Computed values

monoclinic CdO₈W₂Zn [P2], at 20 GPa by HSE06@PBE → computed smallest direct gap 4.760 eV
CuAu-ordered CuInSe₂, at 0.5 GPa by HSEsol → computed smallest direct gap 0.614 eV; vs experiment: CuInSe2 (chalcopyrite, I-42d) at ambient pressure: band gap 1.04 eV (300 K)
tetragonal ordered Zr₀.₇₅Hf₀.₂₅O₂ [P4̄m2], under biaxial strain of +2% in the (001) plane, other dimensions fixed by HSE06@PBE → computed smallest direct gap 5.936 eV
rhombohedral Ag₂NbO₆Ta [R3] by revTPSS → computed smallest direct gap 1.761 eV
trigonal ordered Na₀.₇₅Li₀.₂₅S [P3m1], biaxially strained by -2% in the (0001) plane by DFT-PBEsol → computed smallest direct gap 1.021 eV
rhombohedral MgSSeZn [R3m] by HSE06@PBE → computed smallest direct gap 2.801 eV
hexagonal GaInSeTe [P6̄m2], under uniaxial strain of +2.4% in the [112̄0] direction by r2SCAN+rVV10 (remark: doubtful: the gap is so narrow that the bands may be crossed or inverted) → computed smallest direct gap 0.039 eV
monoclinic ordered In₀.₇₅Ga₀.₂₅P [Cm], under uniaxial strain of +1% in the [001] direction by HSE06@PBE → computed smallest direct gap 1.255 eV; vs experiment: In0.75Ga0.25P (P63mc): band gap 1.6 eV (nanostructure, 10 K, photoluminescence assigned to band-to-band emission)
3C-GaP by RPBE+D3 → computed smallest direct gap 1.683 eV; vs experiment: smallest direct gap 2.78 eV (zincblende, 300 K, at zone centre)
cubic C₇Ge [P4̄3m] by GW (G0W0 from PBE) → computed smallest direct gap 3.538 eV
tetragonal ordered PbS₀.₅Se₀.₅ [P4/mmm], at 1 GPa by HSEsol → computed smallest direct gap 0.621 eV; vs experiment: PbS0.5Se0.5 (alloy, Fm-3m) at ambient pressure: band gap 0.33 eV (300 K)
orthorhombic HfMgO₃ [Cmce] by DFT-PBE → computed smallest direct gap 3.447 eV
GaAlO3 [R3m], -3% uniaxial strain along [1-100] by HSE06@PBE → computed smallest direct gap 3.731 eV; vs experiment: GaAlO3 (alloy, R-3c): band gap 6.45 eV (film, XPS energy-loss onset)
monoclinic ordered Si₀.₅Ge₀.₅ [Cm] by DFT-PBE → computed smallest direct gap 0.534 eV
orthorhombic CsOSY [Pmm2] by DFT-PBE → computed smallest direct gap 1.492 eV
wurtzite ZnSe [P63mc] by r2SCAN+D3(BJ) → computed smallest direct gap 2.034 eV; vs experiment: band gap 2.87 eV (at 15 K, by transmission spectroscopy, on a single crystal)